DFT results

HSE06 run on zinc cyanamide (space group R-3m, rhombohedral), +1% uniaxial deformation along [1-100] finished: theoretical band gap = 3.4 eV; vs experiment: unstrained ZnCN2 (I-42d): band gap = 4.32 eV (indirect gap)
r2SCAN run on D019 Ti3Sn (space group P63/mmc), +1% biaxial strain in the (0001) plane finished: theoretical band gap = 0.0 eV
HSE06 run on RbBaP (space group F-43m, cubic) finished: theoretical band gap = 1.6 eV
HSE06 run on NaBeAs (space group P6_3/mmc, hexagonal), +2% (10-10) biaxial strain, out-of-plane dimension fixed finished: theoretical band gap = 1.9 eV